| formula | space group | case | theory | remark | result | expt. |
|---|---|---|---|---|---|---|
| Dy5Y3Pt2Al2 | F-43m | - | r2SCAN | - | mean energy of a set of vacancies 1.79 eV | - |
| orthorhombic Ag2BaSiO4 | I222, No. 23 | - | HSE06 | - | computed band gap 2.04 eV | - |
| Cu12Zn6SnSi5Te12S12 | C2 | - | r2SCANh | - | net magnetic moment 0.00 μB per atom | - |
| rhombohedral SrBON | R3c, No. 161 | gap: HSE06, wavelength: 589, thickness: 500 | r2SCAN with independent particles and HSE06's gap, at long wavelengths | - | long-wave refractive index by independent particles 1.86; long-wave birefringence by independent particles 0.107 | - |
| B2AsP | Pmc21 | - | r2SCAN+rVV10 | - | density 4.21 g/cm³; energy above competing phases 26 meV/atom; cohesive energy 5.09 eV/atom | - |
| orthorhombic AlKTe2 | Fdd2, No. 43 | - | HSE06 | - | computed least direct gap 3.04 eV; computed band gap with spin-orbit coupling 2.89 eV | - |
| orthorhombic Al2BeSiN4 | Pmn21, No. 31 | - | r2SCAN | - | bulk modulus 218 GPa | - |
| IrGaSn2 | Cmce | - | r2SCAN | - | volume 20.8 Å³ per atom | - |
| rhombohedral cadmium metatitanate | - | - | HSE06 | - | formation energy -2.39 eV per atom | formation enthalpy -1231 kJ/mol (298 K, Barin's thermochemical tables) |
| NASICON-type NaSn2P3O12 | R-3, No. 148 | (01-12) face | r2SCAN | may be polar | surface energy 1.40 J/m² | - |
| triclinic Cr6Lu3LaO24 | P-1, No. 2 | - | r2SCAN | - | density 4.77 g/cm³; energy above competing phases 17 meV/atom; cohesive energy 5.57 eV/atom | - |
| rhombohedral Au4Ta4C3 | R-3m, No. 166 | - | r2SCAN | - | shear modulus 96 GPa; Young's modulus 250 GPa | - |